DFT results

compound  symmetry  system  functional  remark  average electron effective mass [m_0]  experimental value
ordered CdS0.75Se0.25  Pm  -  PBE+D3  -  0.11  -
Ti2Si3C5  P3m1  -  PBEsol  doubtful  0.90  -
InAl3B2N6  P3m1  -  LDA  -  0.60  -
STO (SrTiO3)  P4mm  +0.8% biaxial strain in the (001) plane  r2SCAN  -  0.62  SrTiO3 (Pm-3m): electron mass 1.8 mₑ (roughly, a density-of-states mass, at light doping, below 9 K, from the electronic specific heat, on Nb-doped single crystals)
InAl3P2As2  Pmm2  +0.8% uniaxial strain along [100]  r2SCAN  -  0.30  -
TaSc3O7  C2221  -  PBEsol  -  1.58  -
Al2Ga2GeO8  C2/m  -  PBE  -  0.32  -
indium monoselenide (InSe)  -  freestanding sheet, +2.4% biaxial strain in its plane  vdW-DF-C09  -  0.18  -
AlB7N8  Cm  at 1 GPa  PBE+D3(BJ)  doubtful  1.08  -
ordered PbSe0.4Te0.6  C2/m  +0.5% biaxial strain in the (001) plane  r2SCAN  doubtful  0.16  -
ordered Cs0.75Rb0.25Cl  Cmmm  -  PBE  -  0.37  -
ordered AlP0.4As0.4Sb0.2  Imm2  -  WC  -  0.35  -
Mo2K3O7Cl  P63/mmc  -  TPSS  -  3.33  -
TiSiO4  Pmc21  -  PBEsol  doubtful  2.17  -
Sn3CaBa2O9  P-3m1  on the lattice of Ba2CaTi3O9  r2SCAN  -  0.27  -
CrSr2N3  P-1  -  PBEsol  -  1.22  -
vacancy-ordered double perovskite cesium tin(IV) chloride  Fm-3m  -  PBEsol  -  0.55  -
Ba3HfTi2O9  Pmm2  +1.6% uniaxial strain along [010], other dimensions held  PBEsol  -  0.74  -
MgZn5O6  R3  -  optB88-vdW  -  0.20  -
ordered Ba0.5Sr0.5TiO3  Pm  +2.25% uniaxial strain along [010]  PBE  doubtful: the cells may differ in a second way, such as a distortion that only some of them made, so their differences needn't come from the stated change  0.60  -
sulvanite copper niobium sulfide  P-43m  -  PBEsol  -  1.20  -
geikielite (magnesium titanate)  R-3  -  revPBE  doubtful  3.78  -
GaAl2N3  P3m1  -0.75% biaxial strain in the (10-10) plane  GLLB-SC  -  0.27  -
ScTlK2Br6  Fm-3m  at 8 GPa  PBEsol  -  0.77  -
ordered GaTe0.25Se0.25S0.5  -  freestanding sheet, +4% biaxial strain in its plane  LDA  -  0.18  -
Zn3SeTe2  I-4m2  -  PBE  -  0.08  -
ordered GeS0.5Se0.5  Pmn21  -  LDA  -  0.28  -
NaSbBr4  -  freestanding sheet, on the lattice of AgSbBr4  PBEsol  -  0.43  -
SrBaHfSnO6  P4/mmm  -  PBEsol  -  0.36  -
In2BP2As  Imm2  -  r2SCAN  -  0.29  -
In3GaN4  C2/m  -0.8% biaxial strain in the (001) plane  PBE  -  0.09  -
SrFe2HfO6  R3  +3% biaxial strain in the (0001) plane, other dimensions held  PBE  doubtful  3.92  -